Simulation summary

According to PBE, SrRh (space group Cmcm) has a volume per atom of 28.1 Å^3/atom.

According to vdW-DF-cx, orthorhombic MgCl2 (space group Pnma) has a volume per atom of 22.0 Å^3/atom. Experiment gives MgCl2 (P-3m1) a volume of 22.68 Å³/atom (diffraction).

At the r2SCAN+D4 level, triclinic C7H4NCl (space group P1) shows a volume per atom of 11.7 Å^3/atom.

At the r2SCAN level, Zn2Os(CN)6 (space group P-31m) shows a volume per atom of 13.5 Å^3/atom.

According to PBEsol, hexagonal RbV3Sb5 (space group P6/mmm) has a volume per atom of 26.0 Å^3/atom.

According to PBE, MgSnN2 (space group Pna21) has a volume per atom of 14.3 Å^3/atom.

According to r2SCAN, monoclinic Cu3ZnO4 (space group Pc) has a volume per atom of 10.1 Å^3/atom.

According to r2SCAN+rVV10, monoclinic Sr3MnCrN4 (space group C2) has a volume per atom of 15.3 Å^3/atom.

According to PBEsol, orthorhombic K2CoSe2 (space group Immm) has a volume per atom of 25.1 Å^3/atom.

According to r2SCAN+U, monoclinic FeO (space group C2/c) has a volume per atom of 10.3 Å^3/atom. In experiments on FeO (R-3m), the volume is 10.07 Å³/atom (8 K, diffraction).

At the r2SCAN+rVV10 level, tetragonal CsHgBrCl2 (space group P4/mmm) shows a volume per atom of 31.0 Å^3/atom.

According to r2SCAN, HfCu2Ga5 (space group I4/mmm) has a volume per atom of 15.0 Å^3/atom.

At the r2SCAN+D3 level, monoclinic MgVO4H2 (space group P21/c) shows a volume per atom of 7.8 Å^3/atom.

According to r2SCAN+rVV10, orthorhombic RbNbB2O6 (space group Pmn21) has a volume per atom of 13.8 Å^3/atom. Measurements on RbNbB2O6 (Pc) find a volume of 13.71 Å³/atom (diffraction).

At the r2SCAN level, orthorhombic RhBeAl (space group Pnma) shows a volume per atom of 12.3 Å^3/atom.

At the r2SCAN+rVV10 level, orthorhombic RaAg2SnTe4 (space group Ama2) shows a volume per atom of 35.4 Å^3/atom.

At the r2SCAN level, rhombohedral perovskite LaMnO3 shows a volume per atom of 12.0 Å^3/atom. In experiments on it, the volume is 11.60 Å³/atom (diffraction).

At the PBE level, hexagonal PrNiGe (space group P63/mmc) shows a volume per atom of 20.9 Å^3/atom.

At the r2SCAN level, spinel Ni3O4 shows a volume per atom of 9.5 Å^3/atom.

According to r2SCAN, orthorhombic Sc3Co2ZnC3 (space group Cccm) has a volume per atom of 13.4 Å^3/atom.

At the PBE level, orthorhombic Mg2MoO4Cl2 (space group Amm2) shows a volume per atom of 32.0 Å^3/atom.

At the r2SCAN level, trigonal Ac3BiO6 (space group P3m1) shows a volume per atom of 17.6 Å^3/atom.

According to r2SCAN, CaFe2SnO6 (space group C2/c) has a volume per atom of 12.7 Å^3/atom.

At the r2SCAN+rVV10 level, orthorhombic K4PdSe4S (space group Pmm2) shows a volume per atom of 27.1 Å^3/atom.

At the r2SCAN level, monoclinic Hf2FeSi2 (space group C2/m) shows a volume per atom of 15.7 Å^3/atom.

According to r2SCAN+rVV10, tetragonal BaMnBiF (space group P4/nmm) has a volume per atom of 25.1 Å^3/atom.

At the r2SCAN level, LaPt5Bi (space group R-3m) (no spin) shows a volume per atom of 19.4 Å^3/atom.

According to r2SCAN+rVV10, rhombohedral Sr2SbBr (space group R-3m) has a volume per atom of 36.1 Å^3/atom.

According to r2SCAN+rVV10, NaAgMnI4 (space group I-4) has a volume per atom of 38.1 Å^3/atom.

At the r2SCAN level, Li3Mg2Ru10Si5 (space group I4/mmm) shows a volume per atom of 12.4 Å^3/atom.

At the r2SCAN+rVV10 level, monoclinic AcSn2Br7 (space group C2/c) shows a volume per atom of 34.1 Å^3/atom.

At the r2SCAN level, rutile CrO2 shows a volume per atom of 9.4 Å^3/atom. In experiments on it, the volume is 9.50 Å³/atom (diffraction).